Crystal	Symmetry	Case	Functional	Remark	Volume per atom [A^3/atom]	measured
YSi	P21/m	-	PET-OMAD-S (machine-learned potential)	-	21	-
cubic CdTe	-	-	PBEsol	-	34	volume = 34.01 Å³/atom (diffraction)
Li6BiSb	P4/mmm	-	r2SCAN	-	18	-
BaIrNiGa	R3m	-	GAM	-	23	-
Sc3PdN	I4/mcm	-	PBEsol	-	16	-
InAlP2	I-42d	-	SCAN	-	23	-
Mo2SiP	P4mm	-	r2SCAN	-	14	-
AuSn2	Pnnm	(010) in-plane biaxial strain of +1.5%	PET-OMat-S (machine-learned potential)	doubtful: it relaxed to a cell whose proportions differ from the given one's by over 8%	27	unstrained AuSn2 (Pbca): volume = 23.88 Å³/atom (diffraction)
Al4PAs2Sb	R3m	+2% [0001] uniaxial strain	PET-MAD-S 1.6 (machine-learned potential)	-	24	-
ZrMnCoGe	F-43m	-	B3PW91	-	14	-
Hf3SnO8	P2	-	PBEsol	-	12	-
hexagonal PdTe	-	(10-10) in-plane biaxial strain of -2.4%	LDA	-	20	unstrained PdTe (P63/mmc): volume = 21.17 Å³/atom (diffraction)
TaWMo2P4	Fmm2	-	PBEsol	-	14	-
TlPSSe2	Immm	-	B3PW91	-	30	-
BaNi2Cu3	P6/mmm	-	HSE06	-	16	-
SiGe7	P-4m2	-	GFN1-xTB (tight binding)	-	24	-
Na2TlNbO4	I-42m	(001) in-plane biaxial strain of -1%	MACE-MPA-0 (machine-learned potential)	doubtful: it relaxed to a cell whose proportions differ from the given one's by over 8%	18	-
Hf3ZrS8	P2/m	-	PBEsol	-	22	-
Bi2STeBr2	P3m1	-	r2SCAN+D3(BJ)	-	33	-
NiAs-type CrTe	P63/mmc	-	HSE06	-	24	volume = 21.31 Å³/atom (diffraction)
zinc-blende SiGe	-	-	CHGNet 0.3.0 (machine-learned potential)	-	22	-
WH	P63/mmc	(0001) in-plane biaxial strain of -4.5%	MACE-MPA-0 (machine-learned potential)	-	9	-
Mg2Cd2Zn2Se3S3	P1	-	SevenNet-l3i5 (machine-learned potential)	-	25	-
Ga4TeS3H4	P1	-	rVV10	-	20	-
Au2GaSb	R3m	-	rev-vdW-DF2	-	22	-
ScSeF	C2/m	-	LDA	-	17	-
AlGaSeS	Pm	-	PET-OMat-S+D3(BJ) (machine-learned potential)	-	23	-
Mg2SSe	R-3m	-	PET-OMAD-S (machine-learned potential)	-	19	-
Hf2ZnN	P63/mmc	-	vdW-DF-cx	-	15	-
tI16-B2CO	-	-	LDA	-	6	-
AcAgOS	P4/nmm	-	MS2	-	20	-
Pb4S2SeTe	I-4m2	at 1.5 GPa	PBEsol	-	28	-